Computed values

crystal & space group & case & method & remark & result & experimental value \\
\hline
Bi$_2$AsS$_2$ & #12 & (0 0 1)-oriented surface & band alignment in G0W0 (on r²SCAN's bands) & - & quasiparticle ionisation energy (IE) from G_0W_0 5.59 eV; electron affinity χ at the G_0W_0 level 4.83 eV & - \\
Ga$_4$GeC$_4$ & #186 & (0001)-oriented surface, atoms: as cut & band alignment in G0W0 (on r²SCAN's bands) & - & quasiparticle ionisation energy (IE) from G_0W_0 3.73 eV; electron affinity χ at the G_0W_0 level 2.15 eV & - \\
ordered Bi$_2$Te$_{0.5}$S$_{2.5}$ & #12 & (0 0 1)-oriented surface & band alignment in G0W0 (on r²SCAN's bands) & - & quasiparticle ionisation energy (IE) from G_0W_0 6.39 eV; G0W0 electron affinity of the most stable surface 5.33 eV & - \\
ZnAlSbTe & R3m & (11-20) surface & band alignment in G0W0 (on r²SCAN's bands) & - & quasiparticle ionisation energy (IE) from G_0W_0 5.85 eV; G0W0 electron affinity of the most stable surface 3.57 eV & - \\
lithium iodide & #186 & (10-10)-oriented surface & band alignment in G0W0 (on r²SCAN's bands) & - & quasiparticle ionisation energy (IE) from G_0W_0 8.60 eV & LiI (Fm-3m): ionisation energy = 7.3 eV (photoemission threshold) \\
Ag(C$_5$H$_5$N)(SCN) & #19 & (1 0 1)-oriented surface & band alignment in G0W0 (on r²SCAN's bands) & about 1.2 eV less on a face of like energy & quasiparticle ionisation energy (IE) from G_0W_0 6.50 eV; G0W0 electron affinity of the most stable surface 1.79 eV & - \\
α-Ga4GeO8 & C2/m & (20-1) surface & band alignment in G0W0 (on r²SCAN's bands) & - & quasiparticle ionisation energy (IE) from G_0W_0 10.73 eV; G0W0 electron affinity of the most stable surface 5.65 eV & - \\
Pb2WO5 & C2/m & (20-1) surface & band alignment in G0W0 (on r²SCAN's bands) & - & quasiparticle ionisation energy (IE) from G_0W_0 7.72 eV; electron affinity χ at the G_0W_0 level 3.18 eV & - \\
PbFCl-type lanthanum sulfofluoride & - & (1 0 0)-oriented surface, atoms: as cut & band alignment in G0W0 (on r²SCAN's bands) & - & quasiparticle ionisation energy (IE) from G_0W_0 5.05 eV; electron affinity χ at the G_0W_0 level 2.02 eV & - \\
Bi$_4$GeSe$_7$ & #164 & (0001)-oriented surface & band alignment in G0W0 (on r²SCAN's bands) & - & quasiparticle ionisation energy (IE) from G_0W_0 6.16 eV; G0W0 electron affinity of the most stable surface 5.25 eV & - \\
barium trisulfide & #113 & (1 0 1)-oriented surface & G0W0@r²SCAN, with the vacuum from r²SCAN & about 1.3 eV more on a face of like energy & quasiparticle ionisation energy (IE) from G_0W_0 5.65 eV; electron affinity χ at the G_0W_0 level 2.62 eV & - \\
zinc-blende GaAs & F-43m & (110) surface & G0W0@r²SCAN, with the vacuum from r²SCAN & - & quasiparticle ionisation energy (IE) from G_0W_0 5.71 eV; electron affinity χ at the G_0W_0 level 4.28 eV & ionisation energy = 5.56 eV ((110) face), electron affinity = 4.07 eV (single crystal, (110) face, photoelectric threshold minus gap) \\
Ta$_2$SrBaO$_7$ & #71 & (0 0 1)-oriented surface & band alignment in G0W0 (on r²SCAN's bands) & - & quasiparticle ionisation energy (IE) from G_0W_0 5.56 eV; G0W0 electron affinity of the most stable surface 1.32 eV & - \\
Tl5Hg2I4Br5 & I4/mcm & (001) surface & band alignment in G0W0 (on r²SCAN's bands) & - & quasiparticle ionisation energy (IE) from G_0W_0 6.80 eV; G0W0 electron affinity of the most stable surface 3.29 eV & - \\
ScBiS$_3$ & #62 & (0 0 1)-oriented surface, against: InP & band alignment in G0W0 (on r²SCAN's bands) & - & quasiparticle ionisation energy (IE) from G_0W_0 6.82 eV; electron affinity χ at the G_0W_0 level 4.45 eV; G0W0 conduction band offset relative to InP for the most stable surface 0.09 eV; VBO for holes coming from InP (G₀W₀, most stable face) 0.84 eV; limiting energy barrier from InP calculated with one-shot GW 0.09 eV & - \\
orthorhombic calcium bismuth tantalate & - & (1 1 0)-oriented surface, against: CdTe & band alignment in G0W0 (on r²SCAN's bands) & - & quasiparticle ionisation energy (IE) from G_0W_0 7.53 eV; electron affinity χ at the G_0W_0 level 2.85 eV; ΔE$_c$ relative to CdTe (G0W0) 1.64 eV; G0W0 valence band offset (hole barrier) from CdTe 1.24 eV; limiting energy barrier from CdTe calculated with one-shot GW 1.24 eV & - \\
γ-CsPbI3 & Pnma & (101) surface & G0W0@r²SCAN, with the vacuum from r²SCAN & - & quasiparticle ionisation energy (IE) from G_0W_0 7.16 eV; electron affinity χ at the G_0W_0 level 3.10 eV & CsPbI3 (orthorhombic perovskite, Pnma): ionisation energy = 6.25 eV (film, UPS with fitted band onset) \\
Be2Si2As3P & C2 & (11-1) surface & band alignment in G0W0 (on r²SCAN's bands) & - & quasiparticle ionisation energy (IE) from G_0W_0 6.16 eV; G0W0 electron affinity of the most stable surface 4.29 eV & - \\
AlZn$_2$O$_2$N & #36 & (0 1 0)-oriented surface & band alignment in G0W0 (on r²SCAN's bands) & - & quasiparticle ionisation energy (IE) from G_0W_0 7.65 eV; electron affinity χ at the G_0W_0 level 3.73 eV & - \\
NbBiBa$_2$O$_6$ & #148 & (01-12)-oriented surface & band alignment in G0W0 (on r²SCAN's bands) & from the mean of two faces 2.3 eV apart & quasiparticle ionisation energy (IE) from G_0W_0 4.38 eV; electron affinity χ at the G_0W_0 level 0.99 eV & - \\
ordered Cd$_{0.5}$Zn$_{0.5}$Te & #122 & (1 1 0)-oriented surface & band alignment in G0W0 (on r²SCAN's bands) & - & quasiparticle ionisation energy (IE) from G_0W_0 6.24 eV; G0W0 electron affinity of the most stable surface 4.18 eV & - \\
Mg2HgCdSe4 & I-42m & (110) surface, atoms: as cut & band alignment in G0W0 (on r²SCAN's bands) & from the mean of two faces 0.9 eV apart & quasiparticle ionisation energy (IE) from G_0W_0 6.31 eV; electron affinity χ at the G_0W_0 level 3.93 eV & - \\
beryllium telluride & #216 & (1 1 0)-oriented surface & band alignment in G0W0 (on r²SCAN's bands) & - & quasiparticle ionisation energy (IE) from G_0W_0 6.40 eV; G0W0 electron affinity of the most stable surface 3.16 eV & - \\
GaBiSe$_3$ & #40 & (0 1 0)-oriented surface & band alignment in G0W0 (on r²SCAN's bands) & - & quasiparticle ionisation energy (IE) from G_0W_0 6.69 eV; G0W0 electron affinity of the most stable surface 4.66 eV & - \\
Na$_4$AsO$_5$H & #62 & (1 0 0)-oriented surface, atoms: as cut & band alignment in G0W0 (on r²SCAN's bands) & - & quasiparticle ionisation energy (IE) from G_0W_0 9.78 eV; electron affinity χ at the G_0W_0 level 2.37 eV & - \\
Cs$_3$Te$_2$S & #189 & (11-20)-oriented surface & band alignment in G0W0 (on r²SCAN's bands) & about 0.7 eV more on a face of like energy & quasiparticle ionisation energy (IE) from G_0W_0 4.03 eV; G0W0 electron affinity of the most stable surface 1.60 eV & - \\
Pb3Bi2Te6 & R-3m & (0001) surface & band alignment in G0W0 (on r²SCAN's bands) & - & quasiparticle ionisation energy (IE) from G_0W_0 5.71 eV; G0W0 electron affinity of the most stable surface 4.62 eV & - \\
Zn$_2$MgTe$_3$ & #9 & (0 1 0)-oriented surface & band alignment in G0W0 (on r²SCAN's bands) & - & quasiparticle ionisation energy (IE) from G_0W_0 6.56 eV; electron affinity χ at the G_0W_0 level 3.64 eV; VBO for holes coming from CdTe (G₀W₀, most stable face) 0.27 eV; limiting energy barrier from CdTe calculated with one-shot GW 0.27 eV; G0W0 conduction band offset relative to CdTe for the most stable surface 0.85 eV & - \\
Aurivillius-phase strontium bismuth tantalum oxide & #36 & (1 1 0)-oriented surface & band alignment in G0W0 (on r²SCAN's bands) & - & quasiparticle ionisation energy (IE) from G_0W_0 7.71 eV; electron affinity χ at the G_0W_0 level 3.55 eV & SrBi2Ta2O9 (Cmc21): electron affinity = 3.4 eV (film, XPS) \\
ordered Ba$_{0.75}$Ca$_{0.25}$ZrO$_3$ & #107 & (1 0 0)-oriented surface & band alignment in G0W0 (on r²SCAN's bands) & from the mean of two faces 1.5 eV apart & quasiparticle ionisation energy (IE) from G_0W_0 5.91 eV; G0W0 electron affinity of the most stable surface 0.66 eV & - \\
barium thiocyanate & #15 & (1 0 0)-oriented surface & G0W0@r²SCAN, with the vacuum from r²SCAN & - & quasiparticle ionisation energy (IE) from G_0W_0 8.38 eV; electron affinity χ at the G_0W_0 level 1.69 eV & - \\
ScAlCO & P63mc & (11-20) surface & band alignment in G0W0 (on r²SCAN's bands) & - & quasiparticle ionisation energy (IE) from G_0W_0 4.98 eV; electron affinity χ at the G_0W_0 level 2.42 eV & - \\